Simulation summary

DFT (PBEsol) gives Cu4Si in #87 (+1% uniaxial strain along [110]) a DOS within ~0.2 eV of EF of 0.260 states/eV per atom, a strain energy per atom of 0.560 meV atom⁻¹ and a longitudinal stress in uniaxial tension (+) or compression (−) of 1.426 GPa. DFT (r2SCAN) predicts that hcp platinum in #194 has a volume per atom of 15.4 Å³/atom. As measured, Pt (Fm-3m) has a volume of 15.08 Å³/atom (diffraction). r²SCAN-L gives KNp2Se6 in #71 a DOS within ~0.2 eV of EF of 0.425 states/eV per atom, a spin polarization near the Fermi level of 77.37 % and a maximum spin magnetic moment on a single atom of 3.202 μB. DFT (PBEsol) predicts that CaNi4Ga3 in R-3m has an enthalpy of formation of -0.37 eV per atom. DFT (PBEsol) gives Ir4Mn in #12 (at 8 GPa) a lattice parameter a of 4.627 angstrom, a lattice constant b of 2.669 angstrom, a length of lattice vector c of 10.88 angstrom, a ρ_calc of 20.57 g cm⁻³ and an average distance from each atom to its closest neighbor of 2.599 angstrom. AM05 gives Lu3CuGeS7 in #173 (at 10 GPa) a calculated bandgap energy of 1.67 eV. MACE-MPA-0 (machine-learned potential) gives Sc5GeSeS4 in C2/m (+1.2% biaxial strain in the (010) plane) a volume per atom of 20.6 Å³/atom. WC predicts that ZnPbF6 in #147 (remark: doubtful: it includes the strain energy of another functional's geometry) has an enthalpy of formation of -1.98 eV per atom. DFT (PBEsol) gives Ga2Al2PSb3 in #5 a volume per atom of 26.5 Å³/atom. hybrid DFT (HSE06) predicts that ScB3N4 in #215 (P-43m order) has a median optical transition energy E_med of 10.42 eV. DFT-LDA gives V5Te8 in #12 a DOS within ~0.4 eV of EF of 0.823 states/eV per atom, a spin polarization near the Fermi level of 31.04 % and a maximum spin magnetic moment on a single atom of 1.715 μB. PET-OMAD-S (machine-learned potential) predicts that Ag5Al4 in Immm (-2.4% biaxial strain in the (010) plane) has a strain energy per atom of 6.032 meV atom⁻¹ and a mean biaxial stress (tension positive) of -2.554 GPa. DFT (PBEsol) gives α-Sr2VO4 (-1.5% biaxial strain in the (001) plane) a DOS within ~0.2 eV of EF of 0.267 states/eV per atom, a spin polarization near the Fermi level of 80.40 %, a maximum spin magnetic moment on a single atom of 0.767 μB, a strain energy per atom of 5.658 meV atom⁻¹ and a mean biaxial stress (tension positive) of -4.890 GPa. hybrid DFT (HSE06) gives GdPt3Ge in #99 an elastic stiffness c13 of 90.60 GPa, an elastic stiffness c33 of 217.2 GPa, an elastic stiffness c44 of 43.58 GPa, a maximum spin magnetic moment on a single atom of 7.084 μB, a Hill-averaged Poisson ratio of 0.311 and a vL (polycrystal) of 3.830 km s⁻¹. vdW-DF2 gives Sr2NiCu in #194 an enthalpy of formation of -0.28 eV per atom. DFT (PBEsol) gives Ba3SrTaNbO9 in #156 (+3% biaxial strain in the (0001) plane) a mean biaxial stress (tension positive) of 4.905 GPa.